Crystal; Symmetry; Method; Remark; Calculated band gap [eV]; experiment
NdTaO4; P21/c; GGA-PBEsol; 4f levels left out; 3.62; -
Cu2GeS3; Cmc21; HSE06 hybrid DFT; -; 0.54; Cu2GeS3 (Cc): band gap 1.59 eV (exciton photoluminescence)
Na2ZnSiSe4; I-4; HSE06 hybrid DFT; -; 3.26; -
CsMoO2F3; Imma; HSE06 hybrid DFT; -; 5.29; -
Ge2C; P42/ncm; BEEF-vdW; -; 1.08; -
Ba2ZrTiS6; I4/m; HSE06 hybrid DFT; -; 1.22; -
Rh2Th3B2N3; I4/mmm; r2SCAN meta-GGA; -; 0.00; -
ThTe2BrCl; P-1; HSE06 hybrid DFT; -; 0.77; -
Nb3TeCl7; P3m1; HSE06 hybrid DFT; -; 1.58; -
CuHfTaS5; Cmc21; HSE06 hybrid DFT; -; 0.58; -
ordered CsBr0.75Cl2.25; Pm; an optimally tuned hybrid with spin-orbit coupling; -; 5.39; -
TiMoB2O8; I-4m2; HSE06 hybrid DFT; -; 2.87; -
cubic perovskite LiBaH3; -; HSE06 hybrid DFT; -; 3.28; -
NaLi2PdAu2; P4/mmm; r2SCAN meta-GGA; -; 0.00; -
Na2SnO2; P212121; HSE06 hybrid DFT; -; 3.18; -
Ra2Ba2P2O; I4/mmm; G0W0 with spin-orbit coupling; -; 1.47; -
Nb2O2Br3Cl; P1; HSE06 hybrid DFT; -; 1.81; -
CClF3; Cmc21; HSE06 hybrid DFT; -; 8.60; -
LiSr2NCl2; P-3m1; r2SCAN meta-GGA; -; 2.50; -
LuBN; Cmcm; GGA-PBE; -; 0.00; -
AlPO4; C2221; r2SCAN+rVV10; -; 6.32; AlPO4 (phase not stated): optical gap 8.1 eV
KInCl4; Pnna; HSE06 hybrid DFT; -; 5.17; -
tetragonal scheelite BiVO4; -; HSE06 hybrid DFT; -; 3.24; -
TlAcTe2; P63/mmc; HSE06 hybrid DFT; -; 1.95; -
CsYZnSe3; Cmcm; DD-r2SCANH with spin-orbit coupling; -; 3.62; band gap 2.41 eV (orthorhombic, single crystal, (010) face)
Li2Pt2B; P4/mbm; r2SCAN meta-GGA; -; 0.00; -
K2(ClF4)(HF2); C2/m; HSE06 hybrid DFT; -; 5.98; -
HfS3; P21/m; HSE06 hybrid DFT; -; 1.97; optical gap 1.95 eV (ZrSe3 type, diffuse reflectance spectroscopy)
Li7VN4; P42/nmc; evGW0; -; 4.29; -
RbSCN; Pbcm; r2SCAN+rVV10; -; 4.53; -
KCdSb; Pnma; HSE06 hybrid DFT; -; 0.69; -
K2AuSb; R3m; HSE06 hybrid DFT; -; 0.00; -